Crystal	Space group	System	Method	Remark	Result	measured
orthorhombic Au2SnBi	Amm2	-	PET-MAD-S 1.6 (machine-learned potential)	-	total-energy difference E − E(ordered Pmmn) 11.26 meV per atom	-
Mg2SiO4	I-42d	-	B3LYP	-	calculated bandgap 6.90 eV	Mg2SiO4 (forsterite, Pnma): band gap 7.8 eV
AlSiGe2C3N	Pm	-	PBEsol	-	reciprocal of the direction-averaged inverse hole effective mass 0.566 mₑ	-
monoclinic RbVP2O8	C2/m	-	HSE06	-	ΔHf -2.36 eV atom⁻¹	-
D019 MoCo3	-	+0.5% biaxial strain in the (0001) plane	PBEsol	-	volume per atom 11.2 Å³ per atom	unstrained MoCo3 (P63/mmc): volume 11.69 Å³/atom (diffraction)
BaRh3Ge2	P6/mmm	-	r²SCAN	-	theoretical density 8.941 g/cm^3; ⟨dNN⟩ 2.647 angstrom; a-axis length 5.886 angstrom; c 3.660 angstrom; average of the 6 shortest interatomic distances from the Ge site 2.497 angstrom	-
tetragonal Ti2TaNbCo12	P4/mmm	-	MS1	-	N(E) within ~0.4 eV of EF 0.635 states/eV per atom	-
CsCuBr2I	I4/mmm	on the lattice of CsAgBr2I	HSE06	-	calculated bandgap 0.74 eV	-
trigonal Co8NiPt	P3m1	-	PBEsol	-	net spin moment 1.40 μ_B/atom	-
cubic IrSb	Fm-3m	-	r2SCAN+SOC	-	ΔHf 0.16 eV atom⁻¹	-
cubic TiRhAgSn	F-43m	-	MS1	-	ΔHf -0.43 eV atom⁻¹	-
tetragonal YPd5Al2	I4/mmm	at 5 GPa	r²SCAN	-	a-axis length 4.072 angstrom; c 14.71 angstrom; theoretical density 9.188 g/cm^3; ⟨dNN⟩ 2.622 angstrom; minimum distance from Al to its nearest neighbors 2.537 angstrom; longest center-to-vertex distance in the Al coordination polyhedron 2.881 angstrom	YPd5Al2 (tetragonal ZrNi2Al5-type, I4/mmm) at ambient pressure: a = 4.121, c = 14.822 Å (powder, X-ray diffraction)
Mo	Im-3m	-	PBEsol	-	elastic stiffness c44 111.7 GPa; VRH Poisson's ratio 0.298; isotropic aggregate VP 6.580 km/s; speed of sound (shear waves, polycrystal) 3.529 km/s; elastic-constant Debye temperature TD 472.4 K	C44 110 GPa (bcc, single crystal, 298 K), Poisson's ratio 0.307, longitudinal speed of sound 6475 m/s (293 K), transverse speed of sound 3.4 km/s (293 K), Debye temperature 460 K (calorimetric, low-temperature specific heat)
cubic Ta3Sn	Pm-3n	+2% biaxial strain in the (110) plane, other dimensions held	PBEsol	-	N(E) within ~0.2 eV of EF 1.137 states/eV per atom; total energy per atom referenced to zero strain 17.58 meV per atom; average of the two in-plane principal stresses (tension taken as positive) 7.425 GPa	-
Ir2NiCu2Al5	Cm	on the lattice of Co2NiCu2Al5	r²SCAN	-	calculated bandgap 0.00 eV	-
orthorhombic MgIn2AlSn2	Ibam	-	PET-OMat-S (machine-learned potential)	-	lowest zone-centre optic mode frequency (negative when imaginary) 20.84 cm⁻¹	-
tetragonal NpAu2Ge2	I4/mmm	-	r²SCAN	not the ground state	ΔHf -0.39 eV atom⁻¹	-
trigonal TaFe2P2	P-3m1	-	SevenNet-l3i5 (machine-learned potential)	-	lowest zone-centre optic mode frequency (negative when imaginary) -89.69 cm⁻¹	-
rhombohedral BaGeS2O8	R-3m	-	LDA	-	calculated minimum direct energy gap 3.910 eV	-
K2NiF4-type Ca2GeO4	-	+1.5% biaxial strain in the (001) plane, other dimensions held	B1WC	-	calculated bandgap 4.52 eV	-
tetragonal Ba2IrHgN	P4/mmm	-	PBEsol	-	volume per atom 25.0 Å³ per atom	-
monoclinic C28H22O2S4	P2_1/c	at 4 GPa	r2SCAN+D3(BJ)-ATM	-	calculated minimum direct energy gap 1.337 eV	-
rhombohedral MgZn4Se2Te3	R3m	-	HSE06	-	calculated minimum direct energy gap 1.605 eV	-
Fe2Pd5	C2/c	-0.8% uniaxial strain along [010]	PBEsol	-	volume per atom 13.9 Å³ per atom	-
cubic IrCu	Pm-3m	-	HSE06	-	calculated bandgap 0.00 eV	-
monoclinic Sr2N2S	C2/c	-	PET-OMat-S (machine-learned potential)	-	G_Hill 26.27 GPa; polycrystalline Young's modulus (Hill) 66.36 GPa; largest normal-mode wavenumber at the simulation cell's Brillouin-zone center 1510 cm⁻¹; VRH Poisson's ratio 0.263; isotropic aggregate VP 4.690 km/s; speed of sound (shear waves, polycrystal) 2.660 km/s	-
CoAgNi6	P2/m	-	HSE12s	-	calculated bandgap 0.00 eV	-
hexagonal Mg2RuAl	P6_3/mmc	-	HSE06	doubtful: it includes the strain energy of another functional's geometry	ΔHf -0.27 eV atom⁻¹	-
B1 InN	-	-	PBEsol	without LO-TO splitting	maximum zone-center phonon frequency (no LO-TO splitting) 277 cm⁻¹	InN (F-43m): highest zone-centre phonon 457 cm⁻¹ (film, Raman scattering)
trigonal MnN2Se2	P-3m1	+3% biaxial strain in the (0001) plane	LDA	-	calculated bandgap 0.00 eV	-
triclinic AgAuGa2Te8	P-1	-	PET-MAD-S 1.6 (machine-learned potential)	-	K0 36 GPa	-
tetragonal Lu2SnO	P4/nmm	+4.5% uniaxial strain along [110]	r²SCAN	-	strain averaged over the two transverse directions -0.632 %	-